PET-OMat-S (machine-learned potential) predicts that Ga$_5$AlP$_3$As$_3$ (space group Pmm2) has a bulk modulus of 68 GPa. DFT (PBEsol) gives a 2D sheet of InSe (indium monoselenide) an ionization potential of 6.0 eV. DFT (r2SCAN) gives HfZrO4 (space group Pc) (-0.8% biaxial strain in the (001) plane) a mean electron mass of 1.81 electron masses. DFT (PBE) predicts that rutile (titanium dioxide) has a bulk modulus of 211 GPa. Measurements on it find a bulk modulus of 217.1 GPa (rutile). DFT (PBE) gives face-centered cubic nickel a volume of 11 Å³ per atom. Experiment gives it a volume of 10.94 Å³/atom (293 K, diffraction). PET-OMat-S (machine-learned potential) gives Cu$_3$SnO (space group P$\bar{4}$m2) an elastic constant C11 of 83.90 GPa, an elastic constant C12 of 162.8 GPa, an elastic constant C13 of 71.54 GPa, an elastic constant C33 of 89.97 GPa, an elastic constant C44 of 13.02 GPa and a highest zone-centre vibration of the computed cell of 353.0 cm⁻¹. r²SCAN+D3(BJ) gives BaNaAgSnSe$_4$ (space group C2) (at 1 GPa) (remark: without LO-TO splitting) a top optical phonon of 244 cm⁻¹. hybrid DFT (HSE06) predicts that GaScBN3 (space group P3m1) (on the lattice of GaAlBN3) has a theoretical band gap of 3.7 eV.